First-principles data

AlInCd₃O₆ (R3m) by revPBE -> calculated smallest direct gap 0.164 eV
SnSi3O8 (Fmm2) by DFT (PBE) -> lattice constant a 5.453 Å, lattice constant b 13.04 Å, lattice constant c 13.72 Å, density 2.252 g/cm³, mean distance to the nearest neighbour 1.642 Å
RhMn₃N (Pm-3m), P = 6 GPa by PBE+rVV10L -> lowest optical phonon at the zone centre (negative if imaginary) -123.0 cm⁻¹
Al₅ScN₆ (R32) by revPBE -> calculated band gap 2.8 eV
ScY (P-6m2) by PET-MAD-S 1.6 (machine-learned potential) -> volume 29 Å³/atom
InTe (Fm-3m), +0.5% biaxial strain in the (001) plane by r2SCAN meta-GGA (remark: without LO-TO splitting) -> top optical phonon 89 cm-1
Cu₃NaOS (R3m) by PBE+U+D3(BJ) -> volume 18 Å³/atom
MoBC (P-6m2) by DFT-LDA -> energy of formation 0.3 eV/atom
Pt₂Si₃ (P6₃/mmc), biaxial ε_∥ = +2.4%, (0001) plane by PET-MAD-S 1.6 (machine-learned potential) (remark: without LO-TO splitting) -> top optical phonon 333 cm-1
CrTiN₂ (R-3m) by DFT (PBEsol) -> density 5.994 g/cm³, mean distance to the nearest neighbour 2.060 Å
TiZrHfN₃ (P3m1), biaxial ε_∥ = +1.5%, (0001) plane by DFT (PBEsol) -> volume 11 Å³/atom
Ta₂O₅ (Pbam), biaxial ε_∥ = -1.2%, (010) plane by HSE06@PBE -> calculated smallest direct gap 4.935 eV; vs observed: unstrained Ta2O5 (Amm2): band gap = 4.0 eV (powder, diffuse reflectance)
Pt2Si (Fm-3m) by DFT (PBE) -> bulk modulus 209 GPa
FeI2O6 (P21) by PBE+U -> volume 16 Å³/atom
Cu₂O (Pn-3m) by rev-vdW-DF2 -> volume 13 Å³/atom; vs observed: volume = 12.97 Å³/atom (diffraction)
ReVNb₂ (P2/m), under uniaxial strain of +1% in the [010] direction by DFT (PBEsol) -> density of states within about 0.2 eV of the Fermi level 0.755 states/eV per atom, mean Fermi velocity 5.008 10⁵ m/s, energy relative to the unstrained cell 1.077 meV/atom, uniaxial stress, positive in tension 2.153 GPa